{"compound": "TiVSi", "space_group": "P4/nmm", "method": "LDA", "DOS near E_F (about ±0.2 eV) [states/eV per atom]": 0.498}
{"compound": "AlNiCu4", "space_group": "P4/mmm, No. 123", "method": "LDA", "remark": "doubtful: it relaxed to a cell whose proportions differ from the given one's by over 8%", "average volume per atom [A^3/atom]": 11.3}
{"compound": "Ge5Si3", "space_group": "Cm, No. 8", "system": "+2% biaxial strain in the (010) plane, other dimensions held", "method": "GFN1-xTB (tight binding)", "E(ε) − E(0) [meV per atom]": 9.604, "direction-averaged in-plane stress σ_ip (positive for tension) [GPa]": 3.093}
{"compound": "Mg2CoAl3", "space_group": "P63/mmc", "method": "r2SCAN+rVV10", "DOS near E_F (about ±0.4 eV) [states/eV per atom]": 0.479}
{"compound": "MgTa2O6", "space_group": "Amm2", "method": "r2SCAN", "lowest zone-center optical phonon frequency (negative if imaginary) [cm^-1]": 59.48}
{"compound": "zinc-blende InN", "system": "-1% uniaxial strain along [110]", "method": "HSEsol", "theoretical min. direct gap [eV]": 0.388, "measured": "unstrained InN (zincblende, F-43m): band gap = 0.61 eV (direct)"}
{"compound": "La2AlNiO6", "space_group": "C2/m", "method": "HSE06", "max. atomic spin moment m_s [μ_B]": 0.908}
{"compound": "La2NiSn3", "space_group": "Pmm2, No. 25", "method": "BEEF-vdW", "DOS near E_F (about ±0.2 eV) [states/eV per atom]": 0.533}
{"compound": "BaSr2Cd2O5", "space_group": "C2/m, No. 12", "method": "LDA", "average volume per atom [A^3/atom]": 15.3}
{"compound": "RuNi2Ag", "space_group": "R-3m, No. 166", "method": "r2SCAN", "ρ_calc [g/cm³]": 10.43, "avg. NN distance r_NN [angstrom]": 2.553, "lattice constant a [angstrom]": 2.656, "cell parameter along the c axis [angstrom]": 25.50, "average nearest-neighbor distance at the 12-coordinate Ru site [angstrom]": 2.588}
{"compound": "SrCaMgAsP", "space_group": "Cmc21", "method": "PET-OMat-S+D3(BJ) (machine-learned potential)", "Hill-averaged shear modulus G_H [GPa]": 34.04, "Young's modulus (Voigt–Reuss–Hill average) [GPa]": 82.44, "maximum phonon frequency at Γ (simulation cell) [cm^-1]": 313.3, "mixing energy relative to SrCaMgP2 and SrCaMgAs2 in the Cmc21 structure [meV per atom]": 0.059, "polycrystalline Poisson's ratio ν (Hill average)": 0.211, "v_L (polycrystal) [km/s]": 5.168}
{"compound": "löllingite (FeAs2)", "system": "at 8 GPa", "method": "r2SCAN", "lattice constant a [angstrom]": 5.188, "lattice constant b [angstrom]": 5.874, "cell parameter along the c axis [angstrom]": 2.813, "ρ_calc [g/cm³]": 7.970, "avg. NN distance r_NN [angstrom]": 2.319, "shortest bond length from Fe to its first coordination sphere [angstrom]": 2.319, "measured": "FeAs2 (Pnnm): a = 5.291, b = 5.987, c = 2.88 Å (powder XRD, on the paper's own axes); FeAs2 (loellingite, Pnnm) at ambient pressure: density = 7.4 g/cm³"}
{"compound": "HgPtCl6", "space_group": "C2/m, No. 12", "method": "LDA", "lowest zone-center optical phonon frequency (negative if imaginary) [cm^-1]": 44.42}
{"compound": "MgCdPt2O6", "space_group": "R3, No. 146", "system": "on the lattice of MgZnPt2O6", "method": "r2SCAN", "lowest zone-center optical phonon frequency (negative if imaginary) [cm^-1]": 114.4, "average ε_∞": 8.821, "orientationally averaged refractive index in the long-wavelength limit": 2.970}
{"compound": "K2InH5", "space_group": "P4/mmm, No. 123", "method": "r2SCAN", "average volume per atom [A^3/atom]": 17.8}
{"compound": "HfS2", "space_group": "C2/m, No. 12", "method": "LDA", "theoretical bandgap [eV]": 0.85, "measured": "HfS2 (1T, CdI2-type, P-3m1): band gap = 1.99 eV (300 K, optical absorption)"}
{"compound": "TiGe", "space_group": "P-6m2, No. 187", "method": "r2SCAN+rVV10", "DOS near E_F (about ±0.2 eV) [states/eV per atom]": 0.448, "spin polarization ratio near the Fermi energy [%]": 80.50, "max. atomic spin moment m_s [μ_B]": 0.958}
{"compound": "Nb2Ta", "space_group": "C2/m, No. 12", "method": "PBEsol", "remark": "doubtful: it relaxed to a cell whose proportions differ from the given one's by over 8%", "average volume per atom [A^3/atom]": 17.6}
{"compound": "Sc3CuNi2", "space_group": "P4/mmm", "method": "HSE06", "average volume per atom [A^3/atom]": 16.3}
{"compound": "MgCd7S8", "space_group": "P3m1, No. 156", "method": "mBEEF", "remark": "doubtful: it includes the strain energy of another functional's geometry", "heat of formation [eV per atom]": -0.87}
{"compound": "TiGeO4", "space_group": "Pmc21, No. 26", "method": "PBEsol", "θ_D from elastic constants [K]": 358.4}
{"compound": "SrMoF6", "space_group": "I4/m", "system": "+1% uniaxial strain along [110]", "method": "r2SCAN", "remark": "doubtful: the run may have ended in a false, metastable or unconverged electronic or spin state", "DOS near E_F (about ±0.2 eV) [states/eV per atom]": 0.717, "spin polarization ratio near the Fermi energy [%]": 100}
{"compound": "SiP", "space_group": "R-3m, No. 166", "system": "+2% biaxial strain in the (0001) plane, other dimensions held", "method": "HSE06+D3(BJ)", "theoretical bandgap [eV]": 0.96, "measured": "unstrained SiP (Cmc21): band gap = 1.71 eV"}
{"compound": "Ti3Ru4Ta", "space_group": "Pmmm", "method": "LAK", "remark": "doubtful: it includes the strain energy of another functional's geometry", "heat of formation [eV per atom]": -0.77}